First-principles data

[r²SCAN+U] Mn2F3 (No. 162): calculated bandgap = 1.95 eV
[r2SCAN] K2LiLaP2 (No. 115): D_calc = 2.70 g/cm³, energy above the convex hull of competing phases = 35 meV/atom, energy of cohesion = 3.24 eV per atom
[r²SCAN+U] Cs2VF7 (No. 129): E_f = -2.89 eV per atom
[r2SCAN] BaSi(BO3)2 (No. 15): mean atomic volume = 13.6 Å³/atom
[r2SCAN] Ca3La3CoBi2 (No. 189): net magnetic moment μ = 0.11 μ_B/atom
[r2SCAN] WMoC2 (No. 25): D_calc = 12.15 g/cm³, energy above the convex hull of competing phases = 1 meV/atom, N(EF) = 0.175 per eV per atom
[PBE] Dy2O2IBr (Pmma): D_calc = 6.05 g/cm³
[r²SCAN+rVV10] Gd2CBr2 (P-3m1): D_calc = 6.62 g/cm³, energy above the convex hull of competing phases = 15 meV/atom, energy of cohesion = 5.31 eV per atom
[HSE06] Tl2TeBr6 (No. 87): calculated smallest direct band-gap energy Eg,dir = 2.83 eV; vs lab value: Tl2TeBr6 (P4/mnc): optical gap = 2.06 eV (optical)
[r2SCAN] SrPa2O6 (No. 62): E_f = -3.75 eV per atom
[r2SCAN] K2MgS2 (No. 72): D_calc = 2.01 g/cm³, energy above the convex hull of competing phases = -35 meV/atom, energy of cohesion = 3.38 eV per atom
[r²SCAN+rVV10] Mn2OsO3(OH)3 (No. 185) (remark: the magnetic order is undecided): maximum magnetic moment on an individual atom = 3.98 μ_B, magnetic polarization J = 0.69 T, absolute DOS spin polarization at EF = 100 %, ferromagnetic stabilization energy relative to the lowest competing magnetic order = 0.0 meV per magnetic atom
[r2SCAN] NaVH4 (P4/nmm): mean atomic volume = 8.6 Å³/atom
[HSE06] BaSr2Bi2 (P-3m1): calculated smallest direct band-gap energy Eg,dir = 1.35 eV
[PBE with spin-orbit coupling in second variation] Ti2Co4SnSi (No. 166): PBE orbital magnetic moment of the most magnetic atom = 0.032 μ_B
[PBE] LiAlSi (No. 216): E_f = -0.08 eV per atom
[r²SCAN+rVV10] manganese uranate (MnUO4) (No. 74): D_calc = 7.89 g/cm³, energy above the convex hull of competing phases = 35 meV/atom, energy of cohesion = 6.40 eV per atom, N(EF) = 0.04 per eV per atom; vs lab value: density = 7.38 g/cm³ (directly measured, about 2% below X-ray density)
[a study of an altermagnet's splitting in HSE06 (with r²SCAN's k-mesh correction)] Cs2ZnCo2S4 (No. 134) (remark: from a coarse k-mesh): HSE06 mean altermagnetic band splitting = 0.101 eV
[r2SCAN] Lu2ZrS4 (No. 10): shear modulus G = 56 GPa, modulus of elasticity in tension = 138 GPa
[r²SCAN+U] CrVCl4 (No. 10): net magnetic moment μ = 0.00 μ_B/atom
[r²SCAN+rVV10] YCuOSe (R-3m): E_f = -2.19 eV per atom
[r2SCAN] Ca3AgRuO6 (No. 15): E_f = -2.15 eV per atom
[r2SCAN] EuMnBi2 (No. 139): D_calc = 8.93 g/cm³, energy above the convex hull of competing phases = 5 meV/atom, energy of cohesion = 3.07 eV per atom, N(EF) = 0.19 per eV per atom
[PBE] cubic nickel(II) oxide: D_calc = 6.73 g/cm³, energy above the convex hull of competing phases = 209 meV/atom, energy of cohesion = 4.57 eV per atom; vs lab value: density = 6.8 g/cm³ (crystallised), cohesive energy = 915 kJ/mol (heats of formation)
[HSE06] LiAlSi2O6 (I-42d): calculated smallest direct band-gap energy Eg,dir = 7.52 eV
[r2SCAN] K2CuF4 (I4/mmm) (remark: the magnetic order is undecided): maximum magnetic moment on an individual atom = 0.77 μ_B, magnetic polarization J = 0.11 T, absolute DOS spin polarization at EF = 100 %, ferromagnetic stabilization energy relative to the lowest competing magnetic order = 0.0 meV per magnetic atom
[r2SCAN] Mg4Zr5Zn (P4/mmm): calculated bandgap = 0.00 eV
[r2SCAN] TiCoBe2 (R-3m): maximum magnetic moment on an individual atom = 1.22 μ_B, magnetic polarization J = 0.27 T, absolute DOS spin polarization at EF = 3 %
[r²SCAN+rVV10] Cu2HfBr6 (No. 148): calculated bandgap = 1.74 eV
[r2SCAN] potassium sodium hexafluorosilicate (KNaSiF6) (No. 216): ε∞ (r2SCAN) = 1.79
[r2SCAN] ScPt2B (No. 180): mean atomic volume = 15.1 Å³/atom
[r2SCAN] Ac3HfAs5 (No. 176): E_f = -1.45 eV per atom